Calculated properties

DFT (PBE) predicts that a (110) film of HgTe (approx. thickness 12 Å, Se instead of the outermost Te) has an electron affinity of 4.80 eV.

DFT (PBE) predicts that Hg substituting for Ga in GaSb (space group R3m) (under -1.5% of biaxial strain in the (111) plane, 1 in 16) has a unit cell dimension a of 4.328 angstrom, a lattice constant c of 10.90 angstrom, an average distance from the dopant site to its 4 nearest neighbors of 2.764 angstrom and a lattice volume change on a per-atom basis of 0.496 %.

DFT (PBE) predicts that cubic BAs(110) (space group F-43m, cubic) (d_slab = 6.8 Å) (remark: doubtful: it includes the strain energy of another functional's geometry) has a γ_surf of 1.47 J m⁻².

DFT (PBEsol) predicts that a (001) film of Sn (approx. thickness 9 Å, Si instead of the outermost Sn) (remark: doubtful) has an electron work function of 4.11 eV.

DFT-LDA gives O substituting for N (ON) (site 1 of 4) in Ti3Mo3C2N4 (space group P3m1, trigonal) (25% O doping) an electronic density of states near the Fermi level (within about 0.4 eV) of 0.474 states/eV per atom.

vdW-DF-C09 gives a neutral In-on-Ga antisite (InGa) in Li3InGa (space group R3m, rhombohedral) (35-atom cell, chemical potentials of the pure elements) (remark: doubtful: it includes the strain energy of another functional's geometry) a formation enthalpy of 0.09 eV.

PBE+D3(BJ) predicts that BiSb3Se2Te4 (space group Pm, monoclinic) has a unit cell dimension a of 7.312 angstrom, a cell length b of 4.217 angstrom, a lattice constant c of 10.06 angstrom, a crystallographic density Dx of 6.856 g/cm^3, a mean nearest-neighbour (NN) spacing of 2.942 angstrom and an angle β between the conventional lattice vectors a and c of 104.0 deg.

rev-vdW-DF2 gives Cl substituting for Se in WMoSeTe3 (space group P3m1) (1 in 4) a substitutional energy of 0.57 eV.

DFT (PBEsol) predicts that wurtzite GaN(10-10) (space group P63mc, hexagonal) (d_slab = 11.2 Å) (remark: doubtful: it includes the strain energy of another functional's geometry) has a γ_surf of 1.71 J m⁻².

PET-OMat-S (machine-learned potential) gives LaNiGa2 (space group Cmmm, orthorhombic) an atomic volume of 20.0 Å³/atom.

DFT (PBE) gives a (0001) film of Cu (approx. thickness 13 Å, Rh instead of the outermost Cu) an electronic density of states near the Fermi level (within about 0.2 eV) of 0.959 states/eV per atom.

As measured, SnS2 (P-3m1) has an ionisation energy of 6.44 eV (single crystal, 300 K, slight surface contamination, possible band bending, XPS). hybrid DFT (HSE06) gives a sheet of 4H-SnS2 (2-layer stack) an ionization energy of 7.35 eV.

DFT (PBEsol) predicts that a neutral Mn monovacancy (VMn) in MnCoSb6 (space group C2/m, monoclinic) (32-atom cell, chemical potentials of the pure elements) has a formation enthalpy of 1.13 eV.

DFT (r2SCAN) predicts that HfSnS4(110) (space group Imma, orthorhombic) (d_slab = 7.8 Å) has a γ_surf of 0.46 J m⁻².

DFT (PBEsol) predicts that Heusler Co2MnGa(110) (d_slab = 8.0 Å) has an electronic density of states near the Fermi level (within about 0.2 eV) of 0.974 states/eV per atom, a spin polarization near EF of 22.20 % and a maximum spin magnetic moment on a single atom of 3.135 Bohr magnetons.

DFT (PBE) predicts that the (10-10) surface of GaSe (space group P63/mmc) (9.8 Å film) has a mean nearest-neighbour (NN) spacing of 2.696 angstrom, a film thickness (nucleus to nucleus) of 8.695 angstrom and a smallest interatomic separation of 2.659 angstrom.

PBE+D3 predicts that a neutral Ga monovacancy (VGa) (site 4 of 4) in Ga2AlAs3 (space group P1, triclinic) (24-atom supercell) (remark: doubtful) has a net spin magnetic moment per cell of 0.204 Bohr magnetons and a maximum spin magnetic moment on a single atom of 0.086 Bohr magnetons.

DFT (r2SCAN) predicts that rock-salt AlAs(001) (d_slab = 13.1 Å) (remark: doubtful) has an electronic density of states near the Fermi level (within about 0.2 eV) of 0.349 states/eV per atom.

DFT (PBEsol) predicts that ZrWTe8(100) (space group P422, tetragonal) (d_slab = 19.4 Å) has an electronic density of states near the Fermi level (within about 0.2 eV) of 0.522 states/eV per atom.

PBEsol+D3(BJ) predicts that Sb substituting for S (site 1 of 2) in Mg6S2Se3Te (space group P3m1) (1 in 6) (remark: doubtful: the moment doesn't fit the electron count, so bands are partly filled on this k-mesh) has a net spin magnetic moment per cell of 0.697 Bohr magnetons and a maximum spin magnetic moment on a single atom of 0.170 Bohr magnetons.

Measurements on bulk BiOI (tetragonal, P4/nmm) find a band gap of 1.9 eV (powder, UV-vis diffuse reflectance). optB88-vdW predicts that a sheet of matlockite-type BiOI (2-layer stack) has a calculated band gap of 1.54 eV.

DFT-LDA predicts that a (001) film of MgCuAl2 (approx. thickness 14 Å, Ti instead of the outermost Al) has an electron work function of 2.40 eV.

rVV10 predicts that I substituting for Te (ITe) in Mo2S2SeTe (space group P3m1, trigonal) (25% I doping) has a calculated E_LUMO − E_HOMO of 0.000 eV.

DFT (PBE) predicts that MgCdAl3InS8 (space group R3m, rhombohedral) has an average electron effective mass of 0.40 m0.